Formula, Symmetry, Case, Functional, Result, lab value
Ge7SiO16, Cmmm, temperature: 300, r2SCAN meta-GGA, lattice thermal conductivity along c at 300 K by the Boltzmann equation in r2SCAN 50.96 W/(m K), -
zeta-V2O5, C2/m, temperature: 300, r2SCAN meta-GGA, lattice thermal conductivity along c at 300 K by the Boltzmann equation in r2SCAN 4.11 W/(m K), V2O5 (Pmmn): thermal conductivity = 4.4 W/(m K) (298 K)
Ag2MgSiTe4, I-42m, temperature: 300, r2SCAN+rVV10, lattice thermal conductivity along c at 300 K by the Boltzmann equation in r2SCAN 0.72 W/(m K), -
Tl8Cd3Zn9Te16, P2, temperature: 300, r2SCAN meta-GGA, lattice thermal conductivity along c at 300 K by the Boltzmann equation in r2SCAN 0.43 W/(m K), -
TiO2, C2/m, temperature: 300, r2SCAN meta-GGA, lattice thermal conductivity along c at 300 K by the Boltzmann equation in r2SCAN 7.19 W/(m K), "TiO2 (rutile, P42/mnm): thermal conductivity = 0.12 W/(cm K) (along c, 288 K)"
Pb4HfSn2TeO13, P21, temperature: 300, r2SCAN meta-GGA, lattice thermal conductivity along c at 300 K by the Boltzmann equation in r2SCAN 0.91 W/(m K), -
Ba4Y3AgAl4O15, P3m1, temperature: 300, r2SCAN meta-GGA, lattice thermal conductivity along c at 300 K by the Boltzmann equation in r2SCAN 1.39 W/(m K), -
PbAl2Te4, Pccn, temperature: 300, r2SCAN+rVV10, lattice thermal conductivity along c at 300 K by the Boltzmann equation in r2SCAN 0.20 W/(m K), -
MgIn2P12N22, Pm, temperature: 300, r2SCAN meta-GGA, lattice thermal conductivity along c at 300 K by the Boltzmann equation in r2SCAN 3.94 W/(m K), -
Li3BaYCd2Sb4, P3m1, temperature: 300, r2SCAN meta-GGA, lattice thermal conductivity along c at 300 K by the Boltzmann equation in r2SCAN 1.04 W/(m K), -
TlBi3Te2I6, C2, temperature: 300, r2SCAN+rVV10, lattice thermal conductivity along c at 300 K by the Boltzmann equation in r2SCAN 0.21 W/(m K), -
AlWSiON3, P3m1, temperature: 300, r2SCAN+rVV10, lattice thermal conductivity along c at 300 K by the Boltzmann equation in r2SCAN 5.43 W/(m K), -
SnGe2O6, P42/mnm, temperature: 300, r2SCAN meta-GGA, lattice thermal conductivity along c at 300 K by the Boltzmann equation in r2SCAN 27.91 W/(m K), -
MgZnO2, P3m1, "temperature: 300, grain: 20", r2SCAN meta-GGA, lattice thermal conductivity along c at 300 K by the Boltzmann equation in r2SCAN 35.41 W/(m K), -
TmYO2Cl2, P3m1, temperature: 300, r2SCAN+D4, lattice thermal conductivity along c at 300 K by the Boltzmann equation in r2SCAN 0.79 W/(m K), -
NaAlSi2O6 jadeite, -, temperature: 300, r2SCAN meta-GGA, lattice thermal conductivity along c at 300 K by the Boltzmann equation in r2SCAN 12.03 W/(m K), "thermal conductivity = 5.62 W/(m K) (jadeite, 298 K)"
chalcopyrite zinc germanium phosphide, -, temperature: 300, r2SCAN meta-GGA, lattice thermal conductivity along c at 300 K by the Boltzmann equation in r2SCAN 41.28 W/(m K); rise in the lattice thermal conductivity in r2SCAN at 300 K with one isotope of each element 8.6 %, "thermal conductivity = 36 W/(m K) (along c, 300 K)"
Be5Se4S, R3m, temperature: 300, r2SCAN+rVV10, lattice thermal conductivity along c at 300 K by the Boltzmann equation in r2SCAN 30.17 W/(m K); rise in the lattice thermal conductivity in r2SCAN with dispersion forces at 300 K with one isotope of each element 70.5 %, -
GaAl3As4, P-43m, temperature: 300, r2SCAN meta-GGA, lattice thermal conductivity along c at 300 K by the Boltzmann equation in r2SCAN 48.48 W/(m K), -
MgAs2O6, P-31m, temperature: 300, r2SCAN meta-GGA, lattice thermal conductivity along c at 300 K by the Boltzmann equation in r2SCAN 9.36 W/(m K), -
PbTaO3F, P21/c, temperature: 300, r2SCAN meta-GGA, lattice thermal conductivity along c at 300 K by the Boltzmann equation in r2SCAN 0.92 W/(m K), -
CuCdBe2AlTe5, P1, temperature: 300, r2SCAN+rVV10, lattice thermal conductivity along c at 300 K by the Boltzmann equation in r2SCAN 7.17 W/(m K), -
Be7GeN6, C222, temperature: 300, r2SCAN meta-GGA, lattice thermal conductivity along c at 300 K by the Boltzmann equation in r2SCAN 31.66 W/(m K), -
Y3AgCuAuTe6, P3, temperature: 300, r2SCAN meta-GGA, lattice thermal conductivity along c at 300 K by the Boltzmann equation in r2SCAN 0.44 W/(m K), -